[DFT (PBE)] Fe3GeH in Pm-3m: formation energy = 0.0 eV/atom
[r2SCAN meta-GGA] Li5TaO5 in C2/m: volume = 10 Å³/atom
[r2SCAN+rVV10] PtRb2S5 in P21/m: formation energy = -0.8 eV/atom
[r2SCAN meta-GGA] Hg4YNaO4 in C2/c: volume = 18 Å³/atom
[r2SCAN meta-GGA] ordered YMg0.5Cd0.5 in Fm-3m: formation energy = -0.2 eV/atom
[r2SCAN+rVV10] HgIBr in Cm: net magnetic moment = 0.0 μB/atom
[r2SCAN meta-GGA] MoBeO4 in I-4: volume = 19 Å³/atom
[r2SCAN meta-GGA] RuSe2 in Pa-3: bulk modulus = 149 GPa
[r2SCAN meta-GGA] Ni2MnZr in Fm-3m: volume = 14 Å³/atom
[HSE06 hybrid DFT] ZnI2O6 in P21: theoretical least direct gap = 4.74 eV
[DFT (PBE)] Gd2NaF7 in P-1: volume = 14 Å³/atom
[the RPA on the volume (on PBEsol's orbitals)] AlNa3F6 in P21/c: volume by the RPA = 11.71 Å³ per atom; vs experimental value: volume 11.72 Å³/atom (diffraction)
[HSE06 hybrid DFT] VCsF3 in R-3m: theoretical band gap = 4.0 eV
[r2SCAN meta-GGA] RhSc3C4 in C2/m: density = 5.12 g/cm³, energy above competing phases = -28 meV/atom, cohesive energy = 6.62 eV/atom, states at Fermi level = 0.19 per eV per atom
[r2SCANh] sphalerite ZnTe: theoretical least direct gap = 2.34 eV, density = 5.61 g/cm³, energy above competing phases = -428 meV/atom; vs experimental value: band gap 2.39 eV (2 K), density 5.7 g/cm³ (300 K)
[r2SCAN meta-GGA] Co3P in Pnma: formation energy = -0.2 eV/atom
[r2SCAN+rVV10] HoCsF4 in P4/mmm: density = 4.84 g/cm³, energy above competing phases = 94 meV/atom
[r2SCAN meta-GGA] PdNbP8 in P-31c: theoretical band gap = 0.0 eV
[DFT (PBE)] ZrSiS in P4/nmm: shear modulus = 88 GPa, Young's modulus = 214 GPa
[r2SCAN meta-GGA] FeNiSr2O6 in I4/mmm: net magnetic moment = 0.4 μB/atom; vs experimental value: SrFe0.5Ni0.5O3 (alloy, Pm-3m): saturation moment per atom 0.36 μB (5 K, SQUID magnetometry)
[an optimally tuned hybrid (PBE-based)] LaTeCl in P4/nmm: tuned share of exact exchange at short range = 32.1 %, spread of the Wannier function that it's tuned on = 3.51 Å²
[r2SCAN meta-GGA] FeMn3As2 in P-4m2: largest atomic moment = 3.94 μB, magnetisation = 0.00 T, size of the spin polarisation at Fermi level = 0.0 %, lead of parallel spins over the best other order = -145 meV per magnetic atom
[r2SCANh] BaZnC2O6 in R-3: volume = 12 Å³/atom
[r2SCAN meta-GGA] OsRb2O4 in P63/mcm: theoretical least direct gap = 1.12 eV